First-principles data

Zn$_{2}$C (Pnnm, orthorhombic) by DFT (PBEsol) → near-Fermi-level density of states (DOS, window half-width ≈ 0.4 eV) 0.103 states/eV per atom
InAlP2 (P-4m2), Mg substituting for Al, 1 in 8 by r2SCAN+D4 → calculated widest band gap in the vicinity of the Fermi level 1.942 eV, calculated E$_{LUMO}$ − E$_{HOMO}$ 0.000 eV [measured: Al0.5In0.5P (alloy, F-43m): smallest direct gap = 2.61 eV (film, 6e+17 carriers per cm³, p-type cladding layer in laser structure, photoreflectance)]
Lu$_{2}$YN$_{3}$ (Immm, orthorhombic) by hybrid DFT (HSE06) → calculated band gap 0.98 eV
(100) monoclinic tungsten diphosphide surface, 7.4 Å thick layer by DFT (PBE) → avg. NN distance r$_{NN}$ 2.435 Å, slab thickness between the outermost nuclei 5.811 Å, shortest interatomic distance 2.288 Å
(11$\bar{2}$0) WC-type niobium(III) nitride surface, 7.3 Å thick layer by DFT (PBE) → E$_{vac}$ − E$_{F}$ 4.11 eV [measured: NbN (phase not stated): work function = 3.92 eV]
(001) rutile-type zirconium(IV) oxide surface (P4$_{2}$/mnm, tetragonal), 8.1 Å thick layer by DFT (PBEsol) → E$_{vac}$ − E$_{VBM}$ 5.19 eV
(100) β-gallium sesquioxide surface, 6.0 Å thick layer by PBE0@PBE → electron affinity χ 4.07 eV [measured: electron affinity = 4 eV (single crystal, (100) face, photoemission spectroscopy)]
NiZnSn$_{8}$ (C222, orthorhombic) by DFT (PBE) (remark: without LO-TO splitting) → highest optical phonon frequency at Γ 157 cm⁻¹
Bi4S3Se3 (C2/m), sheet, 2 layers by PBE+D3 → electron affinity χ 5.18 eV
LaRu2P2 (I4/mmm), Co substituting for Ru, 1 in 10 by DFT (PBEsol) → substitutional energy 0.26 eV
Ir2ZnB2 (I4/mmm, #139), (101) facet, 5.8-Å-thick slab by MACE-MPA-0 (machine-learned potential) → γ$_{surf}$ 1.82 J/m²
TaW$_{2}$SnSe$_{3}$S$_{5}$ (P3m1, trigonal), point defect V$_\text{Se}$ (q = 0) (next to 3 W), supercell of 48 atoms by PBE+D3(BJ) → near-Fermi-level density of states (DOS, window half-width ≈ 0.4 eV) 0.330 states/eV per atom
WMoS$_{3}$Se (Cm, monoclinic), two-dimensional structure, 3-layer stack by PBE0@PBE (remark: doubtful) → electron affinity χ 4.30 eV
(11$\bar{2}$0) InGaAsSb surface (P3m1, trigonal), 6.5 Å thick layer by vdW-DF-cx → electron affinity χ 4.25 eV
ordered Al$_{0.25}$Ga$_{0.75}$ (Pm$\bar{3}$m, cubic) by DFT (r2SCAN) → volume 17.1 Å³ per atom
TiSSe (P3m1, trigonal), point defect V$_\text{Ti}$ (q = 0), relative to the pure elements, supercell of 27 atoms by PBE+D3(BJ) → defect formation enthalpy ΔH$_{f}$ 6.01 eV
GaCCl (P$\bar{3}$m1, trigonal), point defect H$_\text{i}$ (q = 0), relative to the pure elements, supercell of 24 atoms by PET-MAD-S 1.6 (machine-learned potential) (remark: doubtful: it includes the strain energy of another functional's geometry) → defect formation enthalpy ΔH$_{f}$ 0.62 eV
Mg$_{2}$Zn$_{5}$CdO$_{8}$ (Pm, monoclinic) by HSE06@PBE → calculated band gap 2.66 eV
(110) Fe$_{2}$PtPd surface (Pmmm, orthorhombic), 6.5 Å thick layer by DFT (PBEsol) → avg. NN distance r$_{NN}$ 2.596 Å, slab thickness between the outermost nuclei 4.364 Å, shortest interatomic distance 2.582 Å
(110) CrCo surface (P4/mmm, tetragonal), 8.6 Å thick layer by DFT (PBE) (remark: doubtful) → near-Fermi-level density of states (DOS, window half-width ≈ 0.2 eV) 1.275 states/eV per atom
NbMoSe$_{4}$ (Cm, monoclinic) by PBE+D3(BJ) → formation enthalpy -0.77 eV per atom
GaAl$_{5}$PSb$_{5}$ (Pm, monoclinic) by r2SCAN+D3(BJ) (remark: doubtful: it includes the strain energy of another functional's geometry) → formation enthalpy -0.27 eV per atom
Rb$_{2}$KF$_{3}$ (C2/c, monoclinic) by DFT (PBEsol) → formation enthalpy -2.68 eV per atom
ZrNCl (R-3m) by DFT-LDA → volume 16.5 Å³ per atom [measured: volume = 17.29 Å³/atom (diffraction)]